Calculated properties

Crystal	Symmetry	Case	Functional	Remark	Result	experiment
wurtzite InN	P6₃mc, hexagonal	-1% uniaxial strain along [0001]	PBEsol	-	energy relative to the unstrained cell 0.924 meV/atom; uniaxial stress, positive in tension -1.689 GPa	-
FeB-type TiSi	Pnma, orthorhombic	-	PBEsol	without LO-TO splitting	top optical phonon 465 cm-1	-
ZrCl₄	P2/c, monoclinic	-	HSE06	-	calculated band gap 4.8 eV	-
2H delafossite AlCuO₂	-	-3.6% biaxial strain in the (0001) plane	PBEsol	without LO-TO splitting	top optical phonon 881 cm-1	unstrained AlCuO2 (rhombohedral delafossite, R-3m): highest zone-centre phonon = 767.2 cm⁻¹ (Raman spectroscopy)